Computed values

1. Al2CdO4 [Fd-3m], on the lattice of ZnAl2O4: r2SCAN meta-GGA mean distance to the nearest neighbour 1.895 Å, mean distance from the Cd site to its 4 nearest neighbours 2.029 Å
2. WTaS2Se2, ultrathin sheet: PW91 density of states within about 0.2 eV of the Fermi level 0.462 states/eV per atom
3. InLiS2 [P3m1]: GGA-PBEsol elastic constant C13 19.99 GPa, elastic constant C33 49.59 GPa, elastic constant C44 10.13 GPa, Poisson's ratio (Hill average) 0.327, longitudinal speed of sound in a polycrystal 4.024 km/s, transverse speed of sound in a polycrystal 2.039 km/s
4. lonsdaleite Si: GFN1-xTB (tight binding) bulk modulus 83 GPa [experiment: Si (Fd-3m): bulk modulus 97.8 GPa]
5. ordered Hg0.25Zn0.75Se0.5Te0.5 [P3m1]: r2SCAN meta-GGA (remark: doubtful: the gap is so narrow that the bands may be crossed or inverted) calculated smallest direct gap 0.018 eV
6. Cd4Zn2Se3Te3 [P3m1]: PET-OMAD-S (machine-learned potential) lowest optical phonon at the zone centre (negative if imaginary) 19.59 cm⁻¹
7. Ag2SeTe [R-3m]: PET-OMat-S (machine-learned potential) (remark: without LO-TO splitting) top optical phonon 130 cm⁻¹
8. GeMoCSn [Pmm2]: GGA-PBE density of states within about 0.2 eV of the Fermi level 0.499 states/eV per atom, mean Fermi velocity 4.747 10⁵ m/s